{"formula": "hexagonal Zr6PdBi2", "sg": "P-62m", "xc": "r2SCAN", "mass density [g cm⁻³]": 8.69, "energy above the lowest-energy combination of other phases [meV atom⁻¹]": -30, "cohesive energy (E_coh) [eV per atom]": 5.23, "electronic DOS g(EF) [per eV per atom]": 0.65}
{"formula": "monoclinic AuGeAs", "sg": "C2", "xc": "r2SCAN", "mass density [g cm⁻³]": 8.74, "energy above the lowest-energy combination of other phases [meV atom⁻¹]": 36, "cohesive energy (E_coh) [eV per atom]": 3.47}
{"formula": "Sc2Ir5BeB2", "sg": "P4/mbm", "xc": "r2SCAN", "volume [Å^3/atom]": 12.7}
{"formula": "orthorhombic Mg7Pt2Au2", "sg": "Imm2", "xc": "r2SCAN", "shear modulus [GPa]": 30, "E-modulus [GPa]": 80}
{"formula": "Si19Te8", "sg": "R3c", "xc": "r2SCANh", "formation energy per atom [eV per atom]": 0.04}
{"formula": "orthorhombic Zr2TiRh3", "sg": "Immm", "xc": "r2SCAN", "incompressibility [GPa]": 182}
{"formula": "triclinic PtSi3P2", "sg": "P1", "xc": "r2SCAN", "formation energy per atom [eV per atom]": -0.44}
{"formula": "Ca2Ag3", "sg": "Cmce", "case": "neutral Ca vacancy, Ca-rich", "xc": "r2SCAN", "defect formation enthalpy ΔHf [eV]": 1.66}
{"formula": "monoclinic Ag2In2SiSe6", "sg": "Cc", "xc": "HSE06", "calculated Eg [eV]": 1.42, "expt.": "band gap 1.76 eV (100 K, optical absorption edge)"}
{"formula": "hexagonal Y5Sb3(10-10) slab", "sg": "P6_3/mcm", "xc": "PBEsol", "electron work function [eV]": 3.76}
{"formula": "ReSb7As24Te48", "sg": "Cm", "xc": "r2SCAN+rVV10", "mass density [g cm⁻³]": 6.00, "energy above the lowest-energy combination of other phases [meV atom⁻¹]": 45, "cohesive energy (E_coh) [eV per atom]": 2.76}
{"formula": "cubic Li2Pt3B(310) slab", "sg": "P4_332", "xc": "r2SCAN", "remark": "perhaps lowered by a distortion", "surface energy γ [J m⁻²]": 1.42}
{"formula": "Ti4BN2", "sg": "Cmcm", "case": "dilute Zr solute", "xc": "r2SCAN", "Zr solution energy E_sol [eV]": -0.15, "heat of solution of zirconium at its solubility limit [eV]": 0.19, "Zr-induced volume change per dopant atom [Å3]": 5.7}
{"formula": "triclinic Cu16CoIn7O32", "sg": "P1", "xc": "r2SCAN+U", "shear modulus [GPa]": 68, "E-modulus [GPa]": 180}
{"formula": "tetragonal Pt5TlAs", "sg": "P4/mmm", "xc": "r2SCAN", "formation energy per atom [eV per atom]": -0.18}
{"formula": "tetragonal Ag2HgSnSe4", "sg": "I-4", "case": "without spin polarization", "xc": "r2SCAN+rVV10", "volume [Å^3/atom]": 27.8, "expt.": "Ag2HgSnSe4 (Pmn21): volume 27.13 Å³/atom (diffraction)"}
{"formula": "zinc-blende Ge0.5Si0.5", "xc": "r2SCAN+rVV10", "magnetization M [μB per atom]": 0.00}
{"formula": "cubic Co2ZnSi", "sg": "Fm-3m", "xc": "r2SCAN", "incompressibility [GPa]": 214}
{"formula": "monoclinic Pa3Pd7P4(10-1) slab", "sg": "C2/m", "xc": "r2SCAN", "electron work function [eV]": 4.30}
{"formula": "cubic Co3Ir(111) slab", "sg": "Pm-3m", "xc": "RPBE", "remark": "on (111), O next to Co, H to Ir", "DFT-RPBE H2O dissociation barrier starting from the gas-phase molecule [eV]": 0.82, "H2O dissociation TS energy (RPBE) [eV]": 0.82}
{"formula": "monoclinic Ag24SbP7Se32", "sg": "Cm", "xc": "r2SCANh", "volume [Å^3/atom]": 24.9}
{"formula": "monoclinic In2Se5", "sg": "Cc", "xc": "r2SCAN+rVV10", "volume [Å^3/atom]": 27.7}
{"formula": "orthorhombic actinium(III) sulfide(201) slab", "sg": "Pnma", "xc": "r2SCAN", "surface energy γ [J m⁻²]": 0.68}
{"formula": "chalcopyrite copper indium sulfide", "xc": "an optimally tuned hybrid (PBE-based, with a spin-orbit correction)", "calculated smallest vertical gap minus fundamental gap at the optimally tuned hybrid level [eV]": 0.00}